1. orthorhombic HfGeTe4 (space group Cmc2_1): r2SCAN+rVV10 volume 29.7 A^3/atom [expt.: volume 29.03 Å³/atom (290 K, diffraction)]
2. TlBa2TaO6 (space group R-3), (11-20) surface: DFT-r2SCAN surface energy per unit area 1.04 J m-2
3. wurtzite CdTe (space group P6_3mc): r2SCAN+rVV10 Eb (hydrogenic donor) 12.9 meV, hydrogenic donor radius 54.9 Å, static relative permittivity εr screening a point charge 10.1
4. orthorhombic NaNbN2 (space group Pna2_1): DFT-r2SCAN modulus of rigidity (G) 36 GPa, E-modulus 92 GPa